tetragonal Ba₃O₄Sn (I4/mmm) by hybrid DFT (HSE06) -> volume 19.7 Å³/atom
orthorhombic PdV₂ (Fmmm) by r2SCAN+SOC (remark: without LO-TO splitting) -> highest zone-center phonon 311 cm-1
rhombohedral BrLiO₂Sr₂ (R-3m) by AFQMC -> cohesive energy 4.516 eV/atom
tetragonal Cu₂MnNi (I-4m2) by LAK -> magnetic moment 1.09 μB/atom
tetragonal AgO₂Sr (P4/mmm) by DFT (LDA) (remark: without LO-TO splitting) -> highest zone-center phonon 597 cm-1
orthorhombic N₂OScTa (Fmm2) by DFT (r2SCAN) -> electron effective mass 0.82 m_e
trigonal Pt₂SSe₅Zr (P3m1) by r2SCAN+rVV10 -> volume 22.2 Å³/atom
stannite Ag₂GeSe₄Zn by PET-OMat-S (machine-learned potential) (remark: without LO-TO splitting) -> highest zone-center phonon 252 cm-1
tetragonal Al₃CaFe₂ (P4/mmm), keeping the CaRu₂Al₃ lattice by DFT (r2SCAN) -> mean distance to the nearest neighbour 2.655 Å, mean distance from the Fe site to its 8 nearest neighbours 2.576 Å
tetragonal Li₆S₂Se (I4/mmm), -0.75% isotropic strain within the (001) plane by MN12-SX -> calculated band gap 3.94 eV
tetragonal CoMnZn₄ (P4/mmm), under uniaxial strain of -2% in the [100] direction by DFT (r2SCAN) -> density of states within about 0.2 eV of the Fermi level 0.522 states/eV per atom, spin polarisation near the Fermi level -48.80 %, largest spin moment on one atom 3.941 μB
rhombohedral Pb₄Se₂Te₃Zn (R3m) by DFT (r2SCAN) (remark: without LO-TO splitting) -> highest zone-center phonon 147 cm-1
hexagonal ordered CaZnGe₀.₅Sn₀.₅ (P-6m2) by AM05+SOC (remark: doubtful: it includes the strain energy of another functional's geometry) -> formation energy -0.48 eV/atom
orthorhombic CLaSc (Pmmn) by optB88-vdW -> volume 22.8 Å³/atom
orthorhombic Ag₂GeSnSr (Imm2) by optB88-vdW -> density of states within about 0.2 eV of the Fermi level 0.281 states/eV per atom
orthorhombic AlAs₃In₂ (C222₁) by PET-OMat-S (machine-learned potential) -> bulk modulus 54 GPa
rock-salt strontium monosulfide, under uniaxial strain of +1.6% in the [111] direction by DFT (r2SCAN) -> volume 27.8 Å³/atom [lab value: unstrained SrS (Fm-3m): volume = 27.26 Å³/atom (diffraction)]
cubic ordered Mg₀.₂₅Zn₀.₇₅O (P-43m), at a pressure of 2 GPa by rigid-ion Morse (force field) -> volume 11.6 Å³/atom
Hf3TiCN3 (Pm-3m) by PBEsol+DMFT -> largest lasting moment of a d shell in the paramagnet 0.212 μB, largest instantaneous moment of a d shell 1.472 μB, mass enhancement of the quasiparticles 1.183
Cd3HgSe4 (R3m) by DFT (r2SCAN) (remark: without LO-TO splitting) -> highest zone-center phonon 193 cm-1
cubic CdSn (Pm-3m) by DFT (r2SCAN) (remark: without LO-TO splitting) -> highest zone-center phonon 79 cm-1
Pb2Nb2O7 (Cmc21) by BEEF-vdW -> calculated band gap 2.75 eV
trigonal ordered Hg₀.₁₂₅Zn₀.₈₇₅Te (P3m1) by DFT (PBEsol) (remark: doubtful) -> lattice thermal conductivity along the c axis at 300 K 1.865 W/(m K)
tetragonal PdTaTi₂ (P4/mmm) by MACE-MPA-0 (machine-learned potential) -> shear modulus (Hill average) 45.27 GPa, Young's modulus (Hill average) 123.9 GPa, elastic constant C11 191.4 GPa, elastic constant C12 136.8 GPa, elastic constant C13 135.3 GPa, elastic constant C33 216.4 GPa